Simulation summary

A neutral Ir-on-Al antisite in Al4 Ca1 Ir1 Si2 (P4/mmm, no. 123) (32 atoms per supercell, pure elements as reference) was studied in DFT-r2SCAN, where its formation enthalpy equals 0.10 eV.
Within N12, the (001) facet of Cu8 Ni1 (I4/mmm, no. 139) (3.6-Å-thick slab) (remark: doubtful: it includes the strain energy of another functional's geometry) is found to have a surface energy γ of 1.68 J m⁻².
monoclinic ScOF was studied in DFT-r2SCAN, where its V/N equals 11.5 A^3/atom. Measurements on it find a volume of 11.46 Å³/atom (diffraction).
Within rVV10, a sheet of TaMoS4 (Pmma) (2 layers) is found to have a near-Fermi-level density of states (DOS, window half-width ≈ 0.2 eV) of 0.499 states/eV per atom.
A neutral Cs self-interstitial in Cs1 Li1 Mg1 S2 (I-4m2, no. 119) (25 atoms per supercell, pure elements as reference) was studied in DFT-r2SCAN, where its formation enthalpy equals 3.66 eV.
Within SevenNet-0 (machine-learned potential), the (10-10) facet of Se3 Sn2 Sr1 (P-3m1, no. 164) (11.1-Å-thick slab) is found to have a surface energy γ of 0.31 J m⁻².
A neutral Hf-on-vanadium antisite in Hf2 S4 Se2 V1 (P-3m1, no. 164) (36 atoms per supercell, pure elements as reference) was studied in PET-OMat-S (machine-learned potential) (remark: doubtful: it includes the strain energy of another functional's geometry), where its formation enthalpy equals -1.89 eV.
Within DFT-PBEsol, a substitutional Sn impurity at the In site in Nb2InC MAX phase (on 1 of 8 sublattice sites) is found to have an a-axis lattice constant of 3.167 angstrom, a length of lattice vector c of 14.26 angstrom, an average nearest-neighbor distance at the 12-coordinate dopant site of 3.079 angstrom and a relative change in volume per atom of -0.125 %.
Al2Ga2N2PSb (Amm2) was studied in DFT-HSE06, where its calculated band-gap energy equals 0.00 eV.
A substitutional Bi impurity at the Po site in Cd2 Po1 S1 (I-42d, no. 122) (on 1 of 8 sublattice sites) was studied in DFT-HSE06 (remark: doubtful: it includes the strain energy of another functional's geometry), where its substitution energy E_sub equals 1.77 eV.
A neutral P monovacancy (site 2 of 4) in ordered Hf0.25Zr0.75P (P3m1, no. 156) (32 atoms per supercell, pure elements as reference) was studied in PET-OMAD-S (machine-learned potential), where its formation enthalpy equals 3.59 eV.
Within DFT-r2SCAN, the (100) facet of CrB-type YGe (Cmcm, no. 63) (8.5-Å-thick slab) is found to have a near-Fermi-level density of states (DOS, window half-width ≈ 0.2 eV) of 0.777 states/eV per atom.
The (001) facet of ordered Si0.5Ge0.5 (P4122, no. 91) (slab thickness 12.5 Å, H-passivated) was studied in HISS, where its calculated band-gap energy equals 1.91 eV. Experimentally, Si0.5Ge0.5 (alloy, amorphous) has an optical gap of 1.43 eV (film, hydrogenated a-Si,Ge:H, about 50 at.% Ge, magnetron sputtered, Tauc plot).
Within DFT-r2SCAN, a substitutional I impurity at the Te site (site 3 of 3) in Cu2 Si1 Te3 (Cc, no. 9) (on 1 of 18 sublattice sites) is found to have a total spin moment per cell of 1 μB and a largest single-site spin moment (m_max) of 0.223 μB.
Within DFT-r2SCAN, a substitutional Nb impurity at the Mg site in CaIrO3-type MgGeO3 (on 1 of 6 sublattice sites) (remark: doubtful) is found to have a substitution energy E_sub of 4.73 eV.
A neutral O monovacancy (site 2 of 2) in Lu1 O6 Sc2 Y1 (R3, no. 146) (40 atoms per supercell, pure elements as reference) was studied in DFT-PBEsol, where its formation enthalpy equals 6.68 eV.